First-principles data

According to DFT (LDA), orthorhombic Al5As3Se3 in Pmm2 has a formation energy of -0.65 eV per atom.
At the PET-OMAD-S+D3(BJ) (machine-learned potential) level, LiCuInAlTe2S2 in P1 shows a bulk modulus of 49 GPa.
According to DFT (r2SCAN), TiY3N4 in Pm has a formation energy of -1.74 eV per atom.
At the AM05 level, monoclinic Rb3Cs3H3BrCl2 in Cm shows a volume of 36.6 Å³ per atom.
According to hybrid DFT (HSE06), FeCo2Ga in Fm-3m (+1.5% uniaxial strain along [111]) has a computed band gap of 0.00 eV. In the lab, unstrained FeCo2Ga (Fm-3m) shows a band gap of 0 eV (metallic, no gap).
At the DFT (r2SCAN) level, orthorhombic CuPt2Ni in Pmmm shows a formation energy of -0.15 eV per atom.
At the DFT-PBEsol level, orthorhombic Zn4MgS3Te2 in Imm2 (uniaxial strain ∥ [100]: -1%) shows a computed smallest direct gap of 1.010 eV.
According to BEEF-vdW, Mg3Zn3S4Se2 in P4mm has a volume of 18.6 Å³ per atom.
At the DFT-PBEsol level, rhombohedral Ga5P4As in R3m (remark: doubtful) shows a mean electron effective mass of 0.32 electron masses.
At the BEEF-vdW level, tetragonal Fe2Pb2OS2F2 in I4/mmm ((001)-plane biaxial strain: -3%) shows a density of states within about 0.2 eV of the Fermi level of 0.381 states/eV per atom, a spin polarisation near the Fermi level of -44.69 %, a largest spin moment on one atom of 3.339 μB, an energy relative to the unstrained cell of 16.10 meV/atom and a mean in-plane stress, positive in tension of -4.963 GPa.
According to MS-B86bl, monoclinic AuSr4 in P2/m has a density of states within about 0.4 eV of the Fermi level of 0.981 states/eV per atom.
According to HSEsol, tetragonal AlInTiHf in P4mm has a volume of 18.3 Å³ per atom.
According to DFT (LDA), tetragonal MoNaLiO4 in I-4 has a lowest optical phonon at the zone centre (negative if imaginary) of 118.3 cm⁻¹.
At the DFT (LDA) level, orthorhombic nickel monoaluminide (NiAl) in Pmmn shows a volume of 11.7 Å³ per atom. Experimentally, NiAl (Pm-3m) has a volume of 11.96 Å³/atom (diffraction).
At the PET-OMAD-S (machine-learned potential) level, Ta3Nb4 in I4/mmm (-1.6% biaxial strain in the (001) plane) shows a volume of 17.4 Å³ per atom.
At the PET-OMAD-S (machine-learned potential) level, rhombohedral AuBa2O2I in R-3m shows a bulk modulus of 39 GPa.
According to LAK, tetragonal IrCrTa2 in P4/mmm ((001)-plane biaxial strain: -2.4%) has a volume of 15.6 Å³ per atom.
According to PET-OMAD-S (machine-learned potential), monoclinic GaAl2Zn6V3 in C2/m (under 2 GPa pressure) (remark: without LO-TO splitting) has a highest zone-center phonon frequency of 353 cm⁻¹.
According to DFT (r2SCAN), cubic Rb3OBr in Pm-3m has a density of 3.540 g/cm³, a mean distance to the nearest neighbour of 2.971 Å, a lattice constant a of 5.488 Å and a mean distance from the Rb site to its 2 nearest neighbours of 2.744 Å.
At the DFT (r2SCAN) level, K3F2Cl in Immm shows a lattice constant a of 4.081 Å, a lattice constant b of 5.204 Å, a lattice constant c of 13.44 Å, a density of 2.219 g/cm³, a mean distance to the nearest neighbour of 2.681 Å and a mean distance from Cl to its 8 nearest neighbours of 3.306 Å.
At the vdW-DF-cx level, rhombohedral Mo3NbTi2N6 in R3 shows a density of states within about 0.4 eV of the Fermi level of 0.352 states/eV per atom.
At the r2SCAN+SOC level, BaCuGa3 in I4mm shows a density of states within about 0.2 eV of the Fermi level of 0.390 states/eV per atom.
At the vdW-DF-cx level, cubic LiAu in P213 shows a volume of 15.1 Å³ per atom.
At the DFT (r2SCAN) level, monoclinic Al5CuCo2 in Pm shows a density of states within about 0.2 eV of the Fermi level of 0.321 states/eV per atom.